Simulation summary

With TPSS, we obtain for HfCoP [P-62m] (remark: doubtful: it includes the strain energy of another functional's geometry) a formation enthalpy of -1.1 eV atom⁻¹.

With optB88-vdW, we obtain for NiAs-type TiAs (at 4 GPa) a volume of 17 Å^3/atom.

With PBEsol+DMFT, we obtain for orthorhombic Ba2Cu3S5 [#65] (+3% biaxial strain in the (001) plane) a highest long-lived on-site d-electron moment in the paramagnetic (PM) phase of 0.026 μ_B, an instantaneous d-shell moment (maximum over sites) of 0.478 μ_B and a quasiparticle mass enhancement of 1.006.

Measurements on CaBe2N2 (I4/mcm) find a volume of 10.64 Å³/atom (diffraction). Calculations on CaBe2N2 [I4/mcm] with LDA yield a volume of 10 Å^3/atom.

With PET-OMAD-S+D3(BJ) (machine-learned potential), we obtain for Be3Hg3S4Se2 [P3m1] a formation enthalpy of -0.5 eV atom⁻¹.

With rVV10, we obtain for Sr2TeBr2 [R-3m] (+2.25% uniaxial strain along [0001]) a total energy per atom referenced to zero strain of 0.960 meV atom⁻¹ and a uniaxial stress (tension positive) of 0.366 GPa.

In experiments on CdZn3Se4 (alloy, F-43m), the band gap is 2.46 eV (film, 15 K, photoluminescence). Calculations on CdZn3Se4 [P-4m2] (-0.75% biaxial strain in the (110) plane) with GLLB-SC yield a calculated minimum direct band gap of 1.857 eV.

Calculations on NbVB2 [Amm2] with r2SCAN yield a calculated electronic band gap of 0.0 eV.

With HSE06, we obtain for TiNb3B4 [Cm] a formation enthalpy of -1.0 eV atom⁻¹.

With HSE06, we obtain for AlB2N3 [I-4m2] (+1.5% biaxial strain in the (110) plane) a calculated minimum direct band gap of 5.032 eV.

Measurements on unstrained AlN (wurtzite, P63mc) find a density of 3.2 g/cm³ (technical-grade ceramic, approximate guide value). With r2SCAN, we obtain for tetragonal AlN [#136] (+1% biaxial strain in the (110) plane) a unit cell dimension a of 5.294 Å, a length of lattice vector c of 3.129 Å, a ρ_calc of 3.105 g/cc, a mean nearest-neighbour (NN) spacing of 1.873 Å, a shortest N–X distance (X in the first shell) of 1.869 Å and a distance from nitrogen to the furthest atom in its first coordination sphere of 1.919 Å.

With PET-MAD-S 1.6+D3(BJ) (machine-learned potential), we obtain for trigonal Hf2PtS5Se [#156] (+2% uniaxial strain along [1-100]) a volume of 22 Å^3/atom.

Calculations on PbSe2 [Pa-3] (+1.2% biaxial strain in the (111) plane) with r2SCAN (remark: without LO-TO splitting) yield a maximum zone-center phonon frequency (no LO-TO splitting) of 270 cm⁻¹.

Calculations on MgV2O2F8 [C2/m] with r2SCAN+D3(BJ) (remark: doubtful: two programs disagree under rVV10) yield a length of lattice vector c of 7.506 Å and an average distance from V to the nearest atom of 1.550 Å.

Calculations on tetragonal CdSnGe2As4 [#82] with AM05 yield a volume of 27 Å^3/atom.

With PBEsol, we obtain for rhombohedral PdNiSi4 [#166] an elastic constant C33 of 204.7 GPa, an elastic constant C44 of 26.27 GPa, a ν_VRH of 0.431, an isotropic aggregate VP of 5.787 km s⁻¹, a polycrystalline transverse sound velocity of 2.016 km s⁻¹ and a θD from elastic constants of 279.8 K.